Calculated properties

According to PET-OMAD-S (machine-learned potential), tetragonal LiBeP (#129) ((001)-plane biaxial strain: +0.5%) has a volume of 12.9 Å3/atom. Experimentally, unstrained LiBeP (P4/nmm) has a volume of 13.15 Å³/atom (diffraction).
At the rVV10 level, trigonal Si6C5Ge (#156) shows a volume of 12.8 Å3/atom.
At the GFN1-xTB (tight binding) level, Al4SbAs3 (P-43m) (+1.5% biaxial strain in the (001) plane) shows a volume of 22.8 Å3/atom.
At the EAM (force field) level, FeAg (P4/mmm) shows a volume of 15.0 Å3/atom.
According to MACE-MPA-0 (machine-learned potential), tetragonal ZrTiO4 (zirconium titanate) (#115) has a volume of 11.1 Å3/atom.
According to r2SCAN+D3(BJ), orthorhombic GaBN2 (#25) has a volume of 11.8 Å3/atom.
At the PET-OMAD-S (machine-learned potential) level, rhombohedral GeHfCSn (#160) shows a volume of 19.6 Å3/atom.
According to PBE+D3(BJ), tetragonal SnZnO2 (#99) has a volume of 16.8 Å3/atom.
At the PET-MAD-S 1.6 (machine-learned potential) level, rhombohedral Ag2TaNbO6 (#146) ((0001)-plane biaxial strain: -3%) shows a volume of 11.7 Å3/atom.
At the DFT-PBEsol level, monoclinic MgZnO2 (#12) (+2% strain applied along the [001] axis) shows a volume of 9.6 Å3/atom.
At the DFT-PBE level, BaAl2HfO6 (R32) (at 4.5 GPa) shows a volume of 10.9 Å3/atom.
At the DFT-PBEsol level, orthorhombic CrTaS4 (#65) (-0.75% strain applied along the [010] axis) shows a volume of 18.3 Å3/atom.
According to DFT (LDA), rhombohedral GeSi9 (#160) ((0001)-plane biaxial strain: +3%) has a volume of 21.0 Å3/atom.
At the DFT-PBEsol level, wurtzite CdS (P63mc) (+1.2% biaxial strain in the (0001) plane) shows a volume of 25.1 Å3/atom. When unstrained CdS (P63mc) is measured, the volume is 25.12 Å³/atom (diffraction).
According to DFT-PBEsol, Al5InAs6 (P31m) has a volume of 23.6 Å3/atom.
According to DFT-PBEsol, orthorhombic Hf2TiN3 (#71) ((010)-plane biaxial strain: -1.5%) has a volume of 10.5 Å3/atom.
According to r2SCAN+D3(BJ), monoclinic Mo4Se3Te5 (#6) (pressure: 4 GPa) has a volume of 22.1 Å3/atom.
According to CHGNet 0.3.0 (machine-learned potential), monoclinic ScAl3O6 (#8) has a volume of 10.6 Å3/atom.
At the DFT-PBE level, rhombohedral Mo6SbTe8 (#148) shows a volume of 25.6 Å3/atom.
According to DFT-PBE, C16 Zr2Ni (I4/mcm) (+2% biaxial strain in the (001) plane) has a volume of 18.8 Å3/atom. Experiment gives unstrained Zr2Ni (I4/mcm) a volume of 18.32 Å³/atom (diffraction).
At the DFT-PBE level, rhombohedral Bi3AlO6 (#146) shows a volume of 14.6 Å3/atom.
At the MACE-MPA-0 (machine-learned potential) level, rhombohedral TiTaNb2Co8 (#160) ((0001)-plane biaxial strain: +3%) shows a volume of 13.1 Å3/atom.
According to CHGNet 0.3.0 (machine-learned potential), bcc metallic silver has a volume of 18.0 Å3/atom. Experiment gives Ag (Fm-3m) a volume of 16.87 Å³/atom (diffraction).
According to rigid-ion Morse (force field), trigonal Ba2SrTi3O9 (#156) (-2% strain applied along the [1-100] axis) (remark: doubtful) has a volume of 12.5 Å3/atom.